S (space group Pnnm), at 3 GPa / r2SCAN+D3(BJ) / lattice constant a 4.273 Å / lattice constant b 8.868 Å / lattice constant c 13.81 Å / density 2.441 g/cm³ / mean distance to the nearest neighbour 2.040 Å / shortest distance from S to its first shell of neighbours 2.038 Å [observed: S (Pnnm): a = 4.725, b = 9.104, c = 14.532 Å (diffraction, on the paper's own axes); S (S12 (orthorhombic), Pnnm) at ambient pressure: density = 2.036 g/cm³]
Pb2Zn5S5Se2 (space group R3m), on the lattice of Cd2Zn5S5Se2 / r²SCAN / hole mass (harmonic mean over directions) 0.705 m_e